Computed values

AlAs(110) slab, film 16.2 angstroms in thickness
functional: r²SCAN
ionization energy: 5.62 eV
experiment: AlAs (F-43m): ionisation energy = 6 eV

HfZr3C4 (Cmmm)
functional: GGA-PBE
volume per atom: 12.9 Å3/atom

wurtzite SeZn
functional: PBE+D3(BJ)
calculated Eg: 1.46 eV
experiment: band gap = 2.8 eV (wurtzite)

CoPt2Si6 (Immm)
functional: r²SCAN
remark: doubtful: it includes the strain energy of another functional's geometry
formation energy per atom: -0.45 eV per atom

Ba2Mg4PbSb3 (P-4m2)
functional: vdW-DF-C09
DOS near EF (about ±0.4 eV): 0.363 states/eV per atom

S3Sb2 (R-3m)
functional: PBE+D3
calculated minimum direct band gap: 0.256 eV
experiment: S3Sb2 (Pnma): smallest direct gap = 1.72 eV (single crystal, direct, optical absorption)

GeSb2Se4 (R3m), sheet, 1 layer
functional: rVV10
cleavage energy: 0.48 J/m^2

Ga3Al4P2As5 (Cm)
functional: GGA-PBEsol
lattice parameter a: 17.29 Å
b-axis length: 3.968 Å
unit-cell parameter c: 9.714 Å
cell angle beta (conventional cell): 112.0 deg

In2SeTe (Cm), 2D form, 1-layer-thick film
functional: LDA
remark: doubtful
EA: 4.25 eV

Cu2GeSe3(010) slab (Cc), film 17.9 angstroms in thickness
functional: r²SCAN
surface formation energy: 0.42 J/m^2

D022 Al3Nb(100) slab (I4/mmm), film 3.8 angstroms in thickness
functional: r²SCAN
calculated Eg: 0.00 eV
experiment: bulk Al3Nb (phase not stated): band gap = 0 eV (metallic, no gap)

Al2As5Ga2In4Sb3 (Amm2)
functional: r²SCAN
remark: doubtful: it includes the strain energy of another functional's geometry
formation energy per atom: -0.35 eV per atom

C15 HfZn2 (Fd-3m), W substituting for Hf, 1 in 8
functional: vdW-DF-cx
DOS near EF (about ±0.4 eV): 0.867 states/eV per atom

C2NbTa (C2/m)
functional: PET-OMat-S (machine-learned potential)
formation energy per atom: -0.59 eV per atom

NNbO (I4_1md)
functional: HSE06@PBE
calculated Eg: 2.47 eV
experiment: NNbO (P21/c): optical gap = 2.1 eV (at an unstated temperature, on a film)

CdS3Te2Zn4(11-20) slab (R3m), film 4.1 angstroms in thickness
functional: GGA-PBE
EA: 3.26 eV